compound  space group  system  functional  formation energy [eV/atom]  observed
MgGeF6  R-3  -  r2SCAN  -3.14  -
GdCo3B2  P6/mmm  -  PBE  -0.47  -
A-La2O3  -  -  PBEsol  -3.46  formation enthalpy = -1795 kJ/mol
Hg3Ga2S2Cl8  P-3m1  -  PBE  -0.85  -
Ni2NbIn  Fm-3m  -  r2SCAN  -0.20  -
Li2RuSi  F-43m  -  r2SCAN  -0.33  -
KNaPt3Cu  R3m  -  r2SCAN  -0.24  -
Ho4B2O9  P1  -  PBE  -3.25  -
MnCrO4  Cmcm  -  PBE+U  -1.94  -
Rb2Lu3AsS4  R-3m  -  r2SCAN  -2.02  -
Lu3Ge4  Cmcm  -  r2SCAN  -0.76  -
KSbF6  R-3m  -  r2SCAN0  -2.83  -
TlLaO3  R-3  -  r2SCAN  -2.17  -
LiMn2O2F3  Cmcm  -  r2SCAN+U  -2.56  -
TlAg2AsS4  I222  -  r2SCAN+rVV10  -0.22  -
K4PtAu2  I-42d  -  r2SCAN  -0.17  -
Li2ZnH4  Fd-3m  -  r2SCAN  -0.26  -
BiVO4  P3_221  -  PBE  -1.96  -
Na2Be2Si3O9  Pnma  -  r2SCAN  -2.86  -
LiCa2Pt2  Immm  -  r2SCAN  -0.89  -
Li2PdTl  I4/mmm  -  r2SCAN  -0.35  -
Ti3Nb6Se  Cmcm  -  r2SCAN  -0.24  -
CsInH2  Cmcm  no spin  r2SCAN  -0.26  -
UBN  Cmcm  -  PBE  -1.06  -
Th7Si3  P6_3mc  -  r2SCAN  -0.40  -
K3Ac2Ta3O12  R3  -  HSE06  -2.87  -
LiMnO2  I-42d  -  r2SCAN+U  -1.95  LiMnO2 (Pmmn): formation enthalpy = -839.4 kJ/mol (powder, 300 K)
CsK3Se2  P-3m1  -  r2SCAN  -1.26  -
Be3ScN3  P6_3/mmc  -  r2SCAN  -1.41  -
NaAlS2  R-3m  -  r2SCAN+rVV10  -1.41  -
MnC3S  Pmm2  -  r2SCAN+rVV10  -0.37  -
Mn4BeAl3  P4/mmm  -  r2SCAN  -0.23  -